vdW-DF-C09 predicts that monoclinic BaSr₅SSe₃Te₂ in Cm (remark: doubtful: it includes the strain energy of another functional's geometry) has a mixing energy relative to Ba₆SSe₃Te₂ and Sr₆SSe₃Te₂ in the C2/m structure of 0.059 meV/atom.
HSEsol gives Ba2V3O9 in P21 (+2.25% uniaxial strain along [001]) a calculated E_gap of 2.61 eV.
PBEsol predicts that RhPt2Zn in P4/mmm has a lowest optical-branch frequency at the BZ center (negative for an imaginary mode) of 110.9 cm⁻¹, a 300 K lattice-scattering resistivity in the basal plane of 9.289 μΩ cm, a c-axis ρ_e-ph at room temperature of 11.06 μΩ cm, a dimensionless electron–phonon coupling λ_el-ph of 0.335 and a 300 K electron mean free path of 8.176 nm.
r2SCAN predicts that orthorhombic MoB₂ in Pmmn has an elastic Debye temperature θ_D of 882.3 K. In the lab, MoB2 (phase not stated) shows a Debye temperature of 534 K (calorimetric, low temperature, acoustic modes only convention, low-temperature heat capacity).
RPA@r2SCAN predicts that tetragonal NaCuGaBO₄ in I4̄ has a formation energy of -1.92 eV atom⁻¹.
r2SCAN gives hexagonal YTiNi₄Ga₂ in P6̄m2 a crystallographic density D_x of 7.275 g/cc, a mean nearest-neighbour (NN) spacing of 2.478 angstrom, a cell parameter a of 4.049 angstrom, a unit-cell edge length c of 8.216 angstrom and an avg. NN distance at the Ti site (14 neighbors) of 2.765 angstrom.
LDA gives tetragonal LaAg₂Sn₂ in I4/mmm an atomic volume of 23.1 Å³ per atom.
rSCAN predicts that rhombohedral Ti₂IrNi₃ in R3̄m has a N(E) within ~0.2 eV of E_F of 1.120 states/eV per atom.
r2SCAN gives triclinic CdPb₃Ga₄O₁₀ in P1 a total (electronic + ionic) dielectric constant of 17.3.
PBEsol predicts that tetragonal ScCuOSe in P4/nmm has a shear modulus (VRH average) of 40.33 GPa, an E_VRH of 106.9 GPa, a C11 of 199.4 GPa, a C12 of 70.93 GPa and a C13 of 62.33 GPa.
PBEsol gives orthorhombic B₂S₃ in Cmc2₁ (+1% [100] uniaxial strain, lateral dimensions fixed) an elastic strain energy of 0.731 meV/atom and a σ (uniaxial, tension positive) of 1.665 GPa.
r2SCAN gives rhombohedral Sn₂Ge₃S₂Se₃ in R3m (-1.5% uniaxial deformation along [0001]) an atomic volume of 24.4 Å³ per atom.
HSE06 gives tetragonal RbAg₂CuS₂ in I4/mmm a crystallographic density D_x of 4.780 g/cc, a mean nearest-neighbour (NN) spacing of 2.500 angstrom, a cell parameter a of 4.729 angstrom, a unit-cell edge length c of 13.32 angstrom and an avg. NN distance at the Ag site (4 neighbors) of 2.661 angstrom.
MACE-MPA-0 (machine-learned potential) gives hexagonal PbTe in P6₃/mmc (-1.2% biaxial strain parallel to (112̄0)) an atomic volume of 35.4 Å³ per atom. In the lab, unstrained PbTe (Fm-3m) shows a volume of 33.60 Å³/atom (diffraction).
r2SCAN predicts that tetragonal MgScAuPt in P4mm has a basal-plane ρλ of 10.45 10⁻¹⁶ Ω m² and a c-axis resistivity–mean free path product of 8.323 10⁻¹⁶ Ω m².
SCAN+rVV10 predicts that rock-salt ZnO in Fm3̄m (-0.75% uniaxial deformation along [001]) has an atomic volume of 9.7 Å³ per atom. When unstrained ZnO (P63mc) is measured, the volume is 11.90 Å³/atom (293 K, diffraction).